Computed values

CaAu2SiS4 (I222), in the unit cell of SrAu2SiS4 | DD-r²SCANH | computed band gap 2.50 eV
Lu2Pb2O7 (Fd-3m), pressure: 4 GPa | DFT-HSE06 | computed smallest direct gap 2.314 eV
fluorite-type MgF2 | DFT-r2SCAN | volume 9.8 Å³/atom [experimental value: MgF2 (P42/mnm): volume 10.73 Å³/atom (diffraction)]
La4Ag2PbGa (R-3m), +3.6% uniaxial strain along [11-20] | MACE-MPA-0 (machine-learned potential) | energy relative to the unstrained cell 5.341 meV/atom | uniaxial stress, positive in tension 1.691 GPa